Computed values

crystal & symmetry & system & experiment & theory & remark & result \\
\hline
Ir7 V1 & Fm$\bar{3}$m, cubic & - & - & HSEsol & - & average DOS within approximately ±0.2 eV of the Fermi level 0.611 states/eV per atom; VRH shear modulus G 282.8 GPa; Young's modulus E in the Hill approximation 688.5 GPa; elastic stiffness c11 690.2 GPa; elastic stiffness c12 263.8 GPa; elastic stiffness c44 341.6 GPa \\
Ge2 O8 Ti1 Zr1 & Immm, orthorhombic & at 5 GPa & - & r²SCAN & - & atomic volume 10 Å³ per atom \\
In1 Mg1 N1 O1 & Pmc2$_{1}$, orthorhombic & - & - & HSE06 & - & computed E$_{g}$^dir 1.787 eV \\
Al1 V3 & P4/mmm, tetragonal & -0.8% biaxial strain in the (100) plane & - & r²SCAN & - & frequency of the lowest Γ-point optical mode (negative values denote imaginary frequencies) 185.6 1/cm \\
trigonal barium disilicide & P$\bar{3}$m1, trigonal & - & - & GGA-PBEsol & - & ρ(300 K) 27 uOhm cm \\
Co2 Cs1 P2 & I4/mmm, tetragonal & +1.6% uniaxial strain along [001] & - & PET-OMat-S (machine-learned potential) & without LO-TO splitting & top zone-centre optical mode 378 1/cm \\
alpha-gallium oxide & - & +3% uniaxial strain along [1-100] & unstrained Ga2O3 (corundum, R-3c): smallest direct gap = 5.32 eV & RS-DDH & - & computed E$_{g}$^dir 5.337 eV \\
Cd1 S2 Zn1 & P$\bar{4}$m2, tetragonal & at 0.5 GPa & - & Stillinger-Weber (force field) & - & atomic volume 22 Å³ per atom \\
Ba1 Cu2 O2 & I4$_{1}$/amd, tetragonal & +4.5% shear strain between [001] and [100] & - & HSE06 & - & computed E$_{g}$^dir 2.555 eV \\
Ag3 Ga1 La2 & Cm, monoclinic & - & - & r²SCAN & - & atomic volume 24 Å³ per atom \\
Cd1 Mg2 O8 Sn2 Zn1 & Imm2, orthorhombic & - & - & PBE0 & - & computed E$_{g}$^dir 4.203 eV; VRH shear modulus G 62.66 GPa; Young's modulus E in the Hill approximation 164.6 GPa; Poisson's ratio (Hill) 0.314; v$_{L}$ (polycrystal) 6.301 km s⁻¹; polycrystalline transverse sound velocity 3.284 km s⁻¹ \\
Li1 O6 Pb2 Sc1 & R3, rhombohedral & +1.6% uniaxial strain along [11-20], other dimensions held & - & r²SCAN & - & ⟨d$_{NN}$⟩ 2.098 Å; d$_{min}$(Li–first shell) 2.099 Å; maximum first-shell bond length around lithium 2.410 Å \\
Cd2 Mg1 S3 & I$\bar{4}$m2, tetragonal & +1% uniaxial strain along [001] & - & r²SCAN & - & mean strain normal to the load axis -0.415 % \\
Fe2 Ga1 V1 & Fm$\bar{3}$m, cubic & -2.25% biaxial strain in the (001) plane & - & HSE06 & - & frequency of the lowest Γ-point optical mode (negative values denote imaginary frequencies) 223.2 1/cm \\
I1 In1 O6 Ra1 & P312, trigonal & - & - & LDA & - & computed energy band gap 2.1 eV \\
Cu1 In1 Sb1 & F$\bar{4}$3m, cubic & - & - & BEEF-vdW & without LO-TO splitting & top zone-centre optical mode 112 1/cm \\
Zn2Ni3Si & R-3m & - & - & HSE06 & - & frequency of the lowest Γ-point optical mode (negative values denote imaginary frequencies) 55.11 1/cm \\
Ga1 Nb1 Zn2 & P4/mmm, tetragonal & -0.75% uniaxial strain along [100] & - & HSE06 & - & computed energy band gap 0.0 eV \\
Al2 S3 Se1 Zn1 & Cm, monoclinic & - & - & GGA-PBEsol & - & static k value 9 \\
Sn3 Sr1 Zn1 & I4mm, tetragonal & - & - & PET-OMAD-S (machine-learned potential) & without LO-TO splitting & top zone-centre optical mode 182 1/cm \\
As1 Ni1 Zn1 & P4/nmm, tetragonal & - & - & HSE06 & - & computed energy band gap 0.0 eV \\
O9 Sr3 Ti2 Zr1 & P$\bar{3}$m1, trigonal & +1.2% biaxial strain in the (0001) plane & - & GGA-PBEsol & - & strain energy E$_{s}$ 3.669 meV per atom; average in-plane stress (σ$_{xx}$ + σ$_{yy}$)/2 (tensile > 0) 3.873 GPa \\
CuGeF6 & P-1 & -1.5% biaxial strain in the (001) plane & - & MS-B86bl & - & total magnetic moment per atom 0.1 μ_B/atom \\
As1 Ti6 & P$\bar{3}$1m, trigonal & - & - & GGA-PBEsol & without LO-TO splitting & top zone-centre optical mode 360 1/cm \\
Ag1 Ti2 & I4/mmm, tetragonal & -1% uniaxial strain along [001] & - & HSE12s & - & average DOS within approximately ±0.2 eV of the Fermi level 0.380 states/eV per atom; average electron speed at the Fermi level 5.144 10⁵ m/s; strain energy E$_{s}$ 0.353 meV per atom; σ (uniaxial, tension positive) -0.504 GPa \\
Mg5 Nb1 O6 & C2/m, monoclinic & - & - & r²SCAN & - & formation energy from the elements -2.5 eV atom⁻¹ \\
wurtzite boron phosphide & - & - & BP (F-43m): band gap = 2.0 eV (298 K) & HSE06 & - & computed energy band gap 1.7 eV \\
Ge1 Pb3 Se4 & P4/mmm, tetragonal & - & - & PET-OMat-S (machine-learned potential) & - & frequency of the lowest Γ-point optical mode (negative values denote imaginary frequencies) -121.0 1/cm \\
Ba1 I1 Na1 O6 Sr1 & R3, rhombohedral & - & - & MACE-MPA-0 (machine-learned potential) & - & atomic volume 18 Å³ per atom \\
C3 Nb1 Si1 W1 & P3m1, trigonal & -0.8% biaxial strain in the (10-10) plane & - & r²SCAN+SOC & - & average DOS within approximately ±0.2 eV of the Fermi level 0.398 states/eV per atom; strain energy E$_{s}$ 2.288 meV per atom; average in-plane stress (σ$_{xx}$ + σ$_{yy}$)/2 (tensile > 0) -3.719 GPa \\
face-centered cubic gold & - & -3% uniaxial strain along [001] & unstrained Au (Fm-3m): volume = 16.96 Å³/atom (diffraction) & OFR2 & doubtful: the k-mesh, or the interpolation on it, may be too coarse & atomic volume 17 Å³ per atom \\
Li1 Na1 Te1 & P$\bar{6}$2m, hexagonal & - & Li1 Na1 Te1 (Pnma): volume = 25.07 Å³/atom (diffraction) & N12 & - & atomic volume 24 Å³ per atom \\